| formula | space group | theory | formation enthalpy [eV/atom] | expt. |
|---|---|---|---|---|
| L12 YPt3 | No. 221 | HSEsol | -1.1 | formation enthalpy = -348 kJ/mol, or -0.901 eV per atom (give or take 0.021, by direct synthesis calorimetry) |
| cubic perovskite CsCaCl3 | No. 221 | PBE+D3 | -2.5 | - |
| Ba3Er2P4S16 | No. 60 | vdW-DF-cx | -1.2 | - |
| Pb7O4(BO3)Br3 | No. 15 | revTPSS | -1.3 | - |
| Cs2CdGe3Se8 | No. 19 | optB86b-vdW | -0.6 | - |
| MgGa2S4 | No. 15 | revPBE+D3 | -1.0 | - |
| NbFeSb half-Heusler | - | r2SCAN0 | 0.0 | - |
| paraelectric CsH2PO4 | - | DFT-PBEsol | -1.9 | formation enthalpy = -374 kcal/mol, or -2.027 eV/atom (298 K) |
| CsBa2SnS4Cl | P21/c | revPBE+D3 | -1.7 | - |
| ZnS2 | No. 205 | RPBE | -0.3 | - |
| TlSe-type TlS | - | DFT-PBE | -0.2 | formation enthalpy = -52.72 kJ/mol (298 K) |
| CuSO4·5H2O | P-1 | r2SCAN+U+rVV10 | -1.2 | formation enthalpy = -2279.7 kJ/mol for CuSO4(H2O)5 |
| cyanospinel K2Cd(CN)4 | - | optB86b-vdW | -0.1 | - |
| TmIn3 | Pm-3m | HSEsol | -0.5 | - |
| NaAsSe2 | No. 61 | r2SCAN-L | -0.6 | - |
| orthorhombic bixbyite Mn2O3 | - | vdW-DF3-opt2 | -1.8 | formation enthalpy = -958 kJ/mol, or -1.99 eV/atom (orthorhombic) |
| willemite-type Zn2GeO4 | - | DFT (LDA) | -1.8 | - |
| NaCl-type SnTe | - | DFT-PBE | -0.3 | formation enthalpy = -61.9 kJ/mol, or -0.321 eV/atom (298.15 K) |
| Na2O | No. 225 | B3LYP | -1.4 | formation enthalpy = -414.8 kJ/mol (298 K) |
| CdI2-type CoBr2 | - | r2SCAN+U+rVV10 | -0.7 | formation enthalpy = -52.8 kcal/mol (298 K) |
| YAg2 | No. 139 | revTPSS | -0.3 | formation enthalpy = -79.8 kJ/mol (high-temperature direct synthesis calorimetry) |
| cubic La2O3 | No. 206 | HSEsol | -3.6 | La2O3 (hexagonal, P-3m1): formation enthalpy = -428.7 kcal/mol (298.15 K) |
| MnIrSn | No. 216 | BLYP | -0.2 | - |
| cubic GaMo4S8 | - | r2SCAN+rVV10 | -0.9 | - |